Computed values

Ge<sub>2</sub>Si<sub>3</sub>C<sub>3</sub>Sn<sub>2</sub> (R3m, #160) was studied in LDA, where its cell volume per atom equals 15.7 Å³ per atom.
Within rigid-ion Morse (force field), ordered Sn<sub>0.5</sub>Ge<sub>0.25</sub>Si<sub>0.25</sub>O<sub>2</sub> (Cmm2, #35) ((001) plane strained biaxially by -1%) is found to have a cell volume per atom of 10.2 Å³ per atom.
Within PBE+D3(BJ), In<sub>4</sub>Al<sub>2</sub>P<sub>5</sub>Sb (Pm, #6) (under uniaxial strain of -3% in the [001] direction) is found to have a cell volume per atom of 24.7 Å³ per atom.
Pb<sub>3</sub>HfSn<sub>2</sub>O<sub>9</sub> (Cmmm, #65) was studied in MACE-MPA-0 (machine-learned potential), where its cell volume per atom equals 14.1 Å³ per atom.
Within PBEsol, ordered Sr<sub>0.5</sub>Ca<sub>0.5</sub>Mg<sub>2</sub> (P6<sub>3</sub>mc, #186) ((0001) plane strained biaxially by -3%) is found to have a cell volume per atom of 27.9 Å³ per atom.
ScMn2AlAs (I4mm) (spins ferromagnetic) was studied in LDA, where its cell volume per atom equals 14.7 Å³ per atom.
Measurements on unstrained BaSnO3 (Pm-3m) find a volume of 13.87 Å³/atom (diffraction). perovskite BaSnO<sub>3</sub> (under uniaxial strain of -0.5% in the [001] direction) was studied in r2SCAN, where its cell volume per atom equals 14.1 Å³ per atom.
Within PBE, ordered PbHf<sub>0.5</sub>Zr<sub>0.5</sub>O<sub>3</sub> (P4/mmm, #123) (at 8 gigapascals) is found to have a cell volume per atom of 13.9 Å³ per atom.
HfTiTaN<sub>3</sub> (P3m1, #156) was studied in LDA, where its cell volume per atom equals 10.2 Å³ per atom.
Within r2SCAN+rVV10, ordered Sb<sub>2</sub>Se<sub>0.5</sub>Te<sub>2.5</sub> (Cm, #8) (at 2 gigapascals) is found to have a cell volume per atom of 30.2 Å³ per atom.
Within AM05, ordered Mg<sub>0.5</sub>Zn<sub>0.5</sub>O (R-3m, #166) (under uniaxial strain of -1% in the [0001] direction) is found to have a cell volume per atom of 9.5 Å³ per atom.
In the lab, PdSi (Pnma) at ambient pressure shows a volume of 14.51 Å³/atom (diffraction). Within PBEsol, PdSi (Fm-3m) (at 1.5 GPa) is found to have a cell volume per atom of 15.4 Å³ per atom.